{"formula": "tetragonal BaTiO₃", "xc": "GW (G0W0 from PBE)", "calculated band gap [eV]": 3.3, "lab value": "band gap 3.3 eV (perovskite, approximate)"}
{"formula": "Hf1 Mg1 O5 Ti1", "sg": "Amm2", "xc": "AM05", "calculated band gap [eV]": 3.1}
{"formula": "Hf1 Se4 Zr1", "sg": "I4̄m2", "xc": "DFT-r2SCAN", "calculated band gap [eV]": 0.2}
{"formula": "O9 Pb3 Sn2 Zr1", "sg": "P4mm", "case": "using the Pb₃ZrTi₂O₉ cell parameters", "xc": "DFT-r2SCAN", "calculated band gap [eV]": 2.8}
{"formula": "I2 Pb1", "sg": "P4₂/mnm", "xc": "PW91", "calculated band gap [eV]": 1.9, "lab value": "I2 Pb1 (P-3m1): band gap 2.55 eV (a direct gap, at about 4 K, from the exciton series)"}
{"formula": "N5 Nb2 Ru2 Zr1", "sg": "Imm2", "xc": "DFT-r2SCAN", "calculated band gap [eV]": 0.0}
{"formula": "Ag2 Nb1 O6 Ta1", "sg": "R3", "case": "(0001)-plane biaxial strain: +1%", "xc": "HSE06@PBE", "calculated band gap [eV]": 3.9}
{"formula": "O5 Ru1 W1", "sg": "Amm2", "xc": "vdW-DF", "calculated band gap [eV]": 0.0}
{"formula": "Ge1 Hf1 Si3 Ti3", "sg": "Pm", "xc": "r2SCAN+SOC", "calculated band gap [eV]": 0.0}
{"formula": "Cd1 S1 Se3 Zn3", "sg": "R3m", "case": "+1% strain applied along the [11̄00] axis", "xc": "DFT-r2SCAN", "calculated band gap [eV]": 1.6}
{"formula": "Ag1 Bi1 Li2", "sg": "F4̄3m", "case": "+1.5% strain applied along the [001] axis", "xc": "DFT (LDA)", "calculated band gap [eV]": 0.0}
{"formula": "M'-YTaO4", "sg": "P2/c", "xc": "PBE0@PBE", "calculated band gap [eV]": 6.6, "lab value": "optical gap 5.1 eV (at an unstated temperature, from absorption and luminescence, on a powder)"}
{"formula": "O6 Pb1 Sr1 Ti2", "sg": "P4/mmm", "case": "using the SrPbSn₂O₆ cell parameters", "xc": "DFT-HSE06", "calculated band gap [eV]": 3.1, "lab value": "Pb0.5Sr0.5TiO3 (alloy): optical gap 3.55 eV (film)"}
{"formula": "Bi2 S3", "sg": "R3̄m", "case": "+2% strain along the [112̄0] axis, no transverse cell relaxation", "xc": "r2SCAN+D3(BJ)", "calculated band gap [eV]": 0.8, "lab value": "unstrained Bi2 S3 (orthorhombic, Pnma): band gap 1.3 eV"}
{"formula": "rock-salt NaCl", "case": "+1.5% strain applied along the [111] axis", "xc": "GW (G0W0 from PBE)", "calculated band gap [eV]": 8.1, "lab value": "unstrained NaCl (cubic, Fm-3m): band gap 8.8 eV"}
{"formula": "Ba1 O6 Pb1 Sn2", "sg": "P4/mmm", "case": "ordered P4/mmm structure with 33% unlike-atom pairs", "xc": "DFT-PBEsol", "calculated band gap [eV]": 0.7}
{"formula": "Fe1 Nb1 S2 Te2", "sg": "P6̄m2", "xc": "DFT (LDA)", "calculated band gap [eV]": 0.0}
{"formula": "Al4 Co1 Ni1 Pt2", "sg": "Amm2", "case": "(001)-plane biaxial strain: +4.5%, cell clamped out of plane", "xc": "DFT-PBE", "calculated band gap [eV]": 0.0}
{"formula": "NaIO2F2", "sg": "Cmcm", "xc": "SCAN", "calculated band gap [eV]": 4.5}
{"formula": "Ga1 Hg1 In1 Te4", "sg": "C2", "xc": "DFT-PBEsol", "calculated band gap [eV]": 0.6}
{"formula": "NbW2Mo", "sg": "Imm2", "xc": "DFT (LDA)", "calculated band gap [eV]": 0.0}
{"formula": "Cu2 In3 Pd1", "sg": "R3m", "case": "P = 4 GPa", "xc": "DFT-PBEsol", "calculated band gap [eV]": 0.0}
{"formula": "Hf2Ti3N5", "sg": "C2/m", "case": "+2.25% uniaxial strain along [001]", "xc": "DFT-PBEsol", "calculated band gap [eV]": 0.0}
{"formula": "Mo1 Re1 S3 Te1", "sg": "P3m1", "case": "(0001)-plane biaxial strain: -1%", "xc": "PBE+D3(BJ)", "calculated band gap [eV]": 0.0}
{"formula": "B1 Ga1 O3", "sg": "R3̄c", "case": "using the AlBO₃ cell parameters", "xc": "DFT-r2SCAN", "calculated band gap [eV]": 6.1}
{"formula": "K1 La1 Te2", "sg": "R3̄m", "xc": "HSE06@PBE", "calculated band gap [eV]": 2.3}
{"formula": "La1 Te3", "case": "isolated sheet, in-plane strain: +1%, biaxial", "xc": "DFT-PBEsol", "calculated band gap [eV]": 0.0}
{"formula": "Mg1 O6 Sn5", "sg": "P4mm", "case": "(001)-plane biaxial strain: +1.6%, cell clamped out of plane", "xc": "DFT (LDA)", "calculated band gap [eV]": 0.6}
{"formula": "Al1 O4 P1", "sg": "I4̄", "xc": "PBE0@PBE", "calculated band gap [eV]": 8.3, "lab value": "Al1 O4 P1 (phase not stated): optical gap 8.1 eV"}
{"formula": "Hf3 O8 Zr1", "sg": "Immm", "xc": "DFT (LDA)", "calculated band gap [eV]": 3.6}
{"formula": "Ag2 F5 Li3", "sg": "I4/mmm", "case": "P = 4.5 GPa", "xc": "DFT (LDA)", "calculated band gap [eV]": 0.0}
{"formula": "Cl1 Ga2 N1", "sg": "P6̄m2", "case": "P = 8 GPa", "xc": "rev-vdW-DF2", "calculated band gap [eV]": 0.0}